First-principles data

HSE run on MoN (space group #62) finished: density of states within about 0.4 eV of the Fermi energy = 0.271 states/eV per atom
GGA-PBEsol run on Cr2Se3 (space group #163) finished: density of states within about 0.4 eV of the Fermi energy = 0.365 states/eV per atom, spin polarisation near the Fermi level = 71.24 %, largest local magnetic moment (spin contribution) = 2.990 μ_B [measured: Cr2Se3 (R-3): ordered moment 2.6 μB (for Cr, 6.5 K, quoted from the magnetic structure study of Adachi et al.)]
LDA run on AlIr2Zn (space group #123) (remark: doubtful) finished: density of states within about 0.4 eV of the Fermi energy = 0.322 states/eV per atom
OFR2 run on AgCu2MnSe4 (space group #42) finished: density of states within about 0.4 eV of the Fermi energy = 0.687 states/eV per atom, spin polarisation near the Fermi level = 26.66 %, largest local magnetic moment (spin contribution) = 3.419 μ_B
MS2 run on Al7Nb2Ni2Ta (space group #8) finished: density of states within about 0.4 eV of the Fermi energy = 0.591 states/eV per atom
GGA-PBEsol run on Zn4SiGe3As8 (space group C2) finished: density of states within about 0.4 eV of the Fermi energy = 0.119 states/eV per atom
rVV10 run on Se8Sn2TaV (space group #2) finished: density of states within about 0.4 eV of the Fermi energy = 0.517 states/eV per atom, spin polarisation near the Fermi level = 28.85 %, largest local magnetic moment (spin contribution) = 1.260 μ_B
GGA-PBEsol run on AsLa4Se7 (space group #115), constrained to the La4AsTe7 lattice finished: density of states within about 0.4 eV of the Fermi energy = 0.225 states/eV per atom
GGA-PBEsol run on Al2Fe9Ge (space group #164) finished: density of states within about 0.4 eV of the Fermi energy = 0.697 states/eV per atom, spin polarisation near the Fermi level = -32.55 %, VRH shear modulus G = 70.83 GPa, Young's modulus (Voigt–Reuss–Hill average) = 189.3 GPa, elastic tensor component C11 = 339.1 GPa, elastic tensor component C12 = 139.0 GPa
GGA-PBEsol run on Co13Sn3 (space group #221) finished: density of states within about 0.4 eV of the Fermi energy = 1.530 states/eV per atom, spin polarisation near the Fermi level = -70.29 %, largest local magnetic moment (spin contribution) = 1.839 μ_B
vdW-DF-C09 run on Ir4Mn (space group C2/m), at 2 GPa finished: density of states within about 0.4 eV of the Fermi energy = 0.944 states/eV per atom, largest local magnetic moment (spin contribution) = 2.025 μ_B
AM05 run on B4FeNi7 (space group #35), +3% shear deformation between [001] and [010] finished: density of states within about 0.4 eV of the Fermi energy = 0.707 states/eV per atom, spin polarisation near the Fermi level = -10.96 %, largest local magnetic moment (spin contribution) = 1.612 μ_B
LDA run on Hf7NbC2N2 (space group Pmm2) finished: density of states within about 0.4 eV of the Fermi energy = 0.496 states/eV per atom
HSE06+D3(BJ) run on Hf2S5Se3Ta2 (space group #156), at 3 gigapascals finished: density of states within about 0.4 eV of the Fermi energy = 0.259 states/eV per atom
OFR2 run on O9PbTa7 (space group #123) finished: density of states within about 0.4 eV of the Fermi energy = 0.230 states/eV per atom
HSE06+D3(BJ) run on S7TeW3Zr (space group #156), at 1 gigapascals (remark: doubtful: the average over energy may be far from the value at the Fermi level itself, and can even change the other way) finished: density of states within about 0.4 eV of the Fermi energy = 0.106 states/eV per atom
r2SCAN+rVV10 run on Al2Fe3Si4 (space group #63) finished: density of states within about 0.4 eV of the Fermi energy = 0.263 states/eV per atom
GGA-PBEsol run on La2BiTe (space group Pmmn) finished: density of states within about 0.4 eV of the Fermi energy = 0.526 states/eV per atom, energy difference ΔE with respect to the I41/amd ordered configuration = 3.945 meV atom⁻¹
r²SCAN run on Bi2Cu2O7 (space group #12) finished: density of states within about 0.4 eV of the Fermi energy = 0.380 states/eV per atom
OFR2 run on Cr3Ta2W6 (space group #12) finished: density of states within about 0.4 eV of the Fermi energy = 0.593 states/eV per atom
HSE run on C3FeS6Ta6 (space group #12) (remark: doubtful: a missing or small moment may come from starting with too little spin, or none) finished: density of states within about 0.4 eV of the Fermi energy = 0.183 states/eV per atom
GGA-PBEsol run on AlPd5 (space group #59) finished: density of states within about 0.4 eV of the Fermi energy = 0.852 states/eV per atom, VRH shear modulus G = 51.22 GPa, Young's modulus (Voigt–Reuss–Hill average) = 141.4 GPa, ν_VRH = 0.380, polycrystalline longitudinal sound velocity = 4.956 km/s, polycrystalline shear wave velocity = 2.179 km/s
GGA-PBEsol run on AgAlHfPd (space group #111) finished: density of states within about 0.4 eV of the Fermi energy = 0.401 states/eV per atom
r²SCAN run on CuNb8Ni3Pt12 (space group #166) finished: density of states within about 0.4 eV of the Fermi energy = 1.019 states/eV per atom
r²SCAN run on AsLu8P3Sb4 (space group #139) finished: density of states within about 0.4 eV of the Fermi energy = 0.102 states/eV per atom
r2SCAN+D3(BJ) run on Nb3ReS6Se2 (space group #44) finished: density of states within about 0.4 eV of the Fermi energy = 0.390 states/eV per atom
r²SCAN run on BaRhSi (space group P213) finished: density of states within about 0.4 eV of the Fermi energy = 0.660 states/eV per atom
MGGAC run on CoIr2Ni3Pd2Si4 (space group #42) finished: density of states within about 0.4 eV of the Fermi energy = 0.484 states/eV per atom
HSE run on Ag3Hf3Hg2MgTi3 (space group #35), uniaxial strain ε = -0.5% along [010] finished: density of states within about 0.4 eV of the Fermi energy = 0.363 states/eV per atom
HSE12s run on C8Hf2Ta3V3 (space group #10) finished: density of states within about 0.4 eV of the Fermi energy = 0.317 states/eV per atom
r2SCAN+rVV10 run on CuSn3O4 (space group P4mm), -1% biaxial strain in the (001) plane finished: density of states within about 0.4 eV of the Fermi energy = 0.166 states/eV per atom, strain energy = 2.617 meV atom⁻¹, mean in-plane stress (negative in compression) = -2.384 GPa
LDA run on CoPd4 (space group #139), ↑↑↓ spin order finished: density of states within about 0.4 eV of the Fermi energy = 1.615 states/eV per atom, spin polarisation near the Fermi level = -7.20 %, largest local magnetic moment (spin contribution) = 1.872 μ_B, E − E(parallel-spin start) = 190.9 meV per Co atom